| formula | space group | system | functional | remark | result | measured |
|---|---|---|---|---|---|---|
| InB2P3 | Cmcm | - | rev-vdW-DF2 | - | crystallographic density Dx 3.383 g/cm3; average nearest-neighbor distance 1.948 Å; lattice parameter along the a axis 3.417 Å; lattice constant b 19.08 Å; c 6.908 Å; mean distance d_avg of the 3 nearest atoms from the In site 2.398 Å | - |
| MgZn2O3 | Imm2 | - | PBEsol | - | calculated band gap 1.43 eV | MgZn2O3 (alloy, P63mc): band gap = 3.99 eV (film, optical transmission) |
| Li8SrMgB4O12 | P2/m | - | MACE-MPA-0 (machine-learned potential) | without LO-TO splitting | ω_max(Γ) 1335 cm⁻¹ | - |
| Cr2MnP3 | P-3m1 | - | SCAN | doubtful | net magnetization 0.26 μ_B/atom | - |
| GeSi7 | I-42m | -0.5% isotropic strain within the (001) plane | SevenNet-0 (machine-learned potential) | - | volume 20.6 Å3/atom | - |
| LiAu2 | P-3m1 | under biaxial strain of +3.6% in the (0001) plane, other dimensions fixed | PBEsol | - | electronic DOS in a window of about ±0.2 eV centered on the Fermi energy 0.261 states/eV per atom; ⟨vF⟩ 11.53 10⁵ m/s; average in-plane stress (σxx + σyy)/2 (tensile > 0) 8.831 GPa | - |
| SrGeTi2O6 | P4mm | - | r2SCAN | doubtful: it includes the strain energy of another functional's geometry | formation enthalpy -2.93 eV atom⁻¹ | - |
| AlSi2TaO8 | I-4m2 | - | SevenNet-0 (machine-learned potential) | - | formation enthalpy -2.73 eV atom⁻¹ | - |
| Ti2SiGe | Pmmm | at 10 GPa | PBE | - | lattice parameter along the a axis 3.601 Å; lattice constant b 3.750 Å; c 4.253 Å; crystallographic density Dx 5.680 g/cm3; average nearest-neighbor distance 2.599 Å; shortest Si–neighbor distance in the first coordination shell 2.599 Å | - |
| WMoS2Se2 | P-3m1 | -0.5% uniaxial strain along [1-100] | HSE06@PBE | - | calculated band gap 0.88 eV | WMoS2Se2 (alloy, P63/mmc): optical gap = 1.74 eV (nanostructure, UV-Vis absorbance) |
| θ-TaN | P-6m2 | at 12 GPa | r2SCAN | - | volume 10.5 Å3/atom | TaN (P-6m2) at ambient pressure: volume = 10.78 Å³/atom (diffraction) |
| Zr2Pt2SSe7 | P3m1 | - | GFN1-xTB (tight binding) | doubtful: it relaxed to a cell whose proportions differ from the given one's by over 8%; without LO-TO splitting | ω_max(Γ) 257 cm⁻¹ | - |